Calculated properties

TiVMoSi6 (P2)
functional: GGA-PBEsol
E$_{f}$: -0.62 eV/atom

PdCs$_{2}$I$_{2}$F$_{4}$ (C2/m, monoclinic)
functional: GGA-PBEsol
remark: doubtful: it includes the strain energy of another functional's geometry
E$_{f}$: -1.87 eV/atom

SnNb$_{2}$Sr$_{3}$O$_{9}$ (P4/mmm, tetragonal)
functional: GGA-PBE
E$_{f}$: -2.62 eV/atom

Heusler SnMnNi$_{2}$ (Fm$\bar{3}$m, cubic)
functional: SevenNet-l3i5 (machine-learned potential)
E$_{f}$: -0.20 eV/atom
measured: formation enthalpy = -119 kJ/mol (give or take 0.03, by high-temperature direct reaction calorimetry)

GdRu2Si2 (I4/mmm)
functional: r²SCAN
E$_{f}$: -0.93 eV/atom

Ba$_{2}$GeVS$_{6}$ (P$\bar{3}$m1, trigonal)
functional: r²SCAN
remark: doubtful: it includes the strain energy of another functional's geometry
E$_{f}$: -1.34 eV/atom

MnTiPb$_{2}$O$_{6}$ (P4/mmm, tetragonal)
functional: GGA-PBE
remark: doubtful: it includes the strain energy of another functional's geometry
E$_{f}$: -1.82 eV/atom

SbBAs$_{2}$ (P3m1, trigonal)
functional: SCAN
remark: doubtful: it includes the strain energy of another functional's geometry
E$_{f}$: 0.35 eV/atom